Sc5AsS4 [Immm]
functional: r²SCAN+rVV10
bulk modulus K: 105 GPa

NaPd6Zn2 [P42/mnm]
functional: r2SCAN meta-GGA
bulk modulus K: 125 GPa

Cs2AgVS4 [Fddd]
functional: r2SCAN meta-GGA
bulk modulus K: 17 GPa

EuCuGa2 [Cmcm]
functional: r²SCAN+rVV10
bulk modulus K: 66 GPa

LaPdO3 [Pnma]
functional: r2SCAN meta-GGA
bulk modulus K: 174 GPa

Zr5CN4 [R-3m]
functional: r2SCAN meta-GGA
bulk modulus K: 255 GPa

La2Pt3Ge [R-3m]
functional: r2SCAN meta-GGA
bulk modulus K: 137 GPa

kesterite Li2CuPS4
functional: r2SCAN meta-GGA
bulk modulus K: 48 GPa

Bi2O2(TeO3) [Aem2]
functional: r²SCAN+D4
bulk modulus K: 51 GPa

HfZr2SnO8 [P2]
functional: r2SCAN meta-GGA
bulk modulus K: 170 GPa

Ta3Ge2 [P4/mbm]
functional: DFT (PBEsol)
bulk modulus K: 206 GPa

La2AuIn3 [Pmm2]
functional: r²SCAN+rVV10
bulk modulus K: 65 GPa

Sc2V2O7 [C2/m]
functional: r²SCAN+U
bulk modulus K: 152 GPa

CaMgO2 [Pmmn]
functional: r2SCAN meta-GGA
bulk modulus K: 136 GPa

Bi2CuFeO6 [R3]
functional: r²SCAN+U
bulk modulus K: 121 GPa

rutile-type RuO2
functional: r2SCAN meta-GGA
bulk modulus K: 264 GPa
lab value: bulk modulus = 270 GPa (rutile, K' assumed 4)

ScMg2Ni [I4/mmm]
functional: r2SCAN meta-GGA
bulk modulus K: 58 GPa

TlIn26P27 [F-43m]
functional: r²SCAN+rVV10
bulk modulus K: 70 GPa

alpha-Mg3Bi2
functional: r2SCAN meta-GGA
bulk modulus K: 41 GPa
lab value: bulk modulus = 37 GPa (trigonal CaAl2Si2-type, 300 K, equation of state fit to powder XRD)

CaThNb2O8 [C2]
functional: r2SCAN meta-GGA
bulk modulus K: 126 GPa

Mo13O33 [C2]
functional: r2SCAN meta-GGA
bulk modulus K: 177 GPa

LiGeTe2 [P-1]
functional: r2SCAN meta-GGA
bulk modulus K: 19 GPa

C5H4O2N4 [P-1]
functional: r²SCAN+rVV10
bulk modulus K: 14 GPa

Hf4CN [I41md]
functional: r2SCAN meta-GGA
bulk modulus K: 194 GPa